1. ZrTiO$_4$ [P$\bar{4}$2$_1$m, tetragonal]: HSE calculated smallest direct gap 4.024 eV [measured: ZrTiO4 (alloy, Pbcn): band gap 3.65 eV (diffuse reflectance at room temperature)]
2. Cd3ZnS3Te [Cm]: HISS calculated smallest direct gap 1.549 eV
3. MgBeZn$_2$Te$_4$ [P3m1, trigonal], (11$\bar{2}$0) slab, 4.2-Å-thick slab: HSE calculated smallest direct gap 3.825 eV
4. SnSi2Ge3 [C2/m], (100) surface, 17.2 Å film, hydrogen-capped: LAK calculated smallest direct gap 1.047 eV
5. PbCdBr$_2$I$_2$ [C2/m, monoclinic], two-dimensional structure, 1L nanosheet: HSE06+D3(BJ) calculated smallest direct gap 3.878 eV
6. Pb$_2$CdSeTe$_2$ [C2/m, monoclinic]: HISS calculated smallest direct gap 1.312 eV
7. FrAuI$_2$Cl [I4/mmm, tetragonal]: HSE calculated smallest direct gap 1.351 eV
8. Ba2Pb [Pnma]: N12-SX calculated smallest direct gap 0.245 eV
9. CsBiSTe [R3m, rhombohedral], (11$\bar{2}$0) slab, 8.7-Å-thick slab: HSE calculated smallest direct gap 2.427 eV
10. Ga$_3$Al$_2$PSb$_4$ [R3m, rhombohedral], (11$\bar{2}$0) slab, 4.2-Å-thick slab: GGA-PBEsol calculated smallest direct gap 1.429 eV
11. TlNO$_2$ [P3$_1$21, trigonal], (10$\bar{1}$0) slab, 6.4-Å-thick slab: r2SCAN+rVV10 calculated smallest direct gap 2.124 eV
12. Li$_2$YO$_6$I [R$\bar{3}$, rhombohedral], (11$\bar{2}$0) slab, 7.7-Å-thick slab: SG4 calculated smallest direct gap 1.202 eV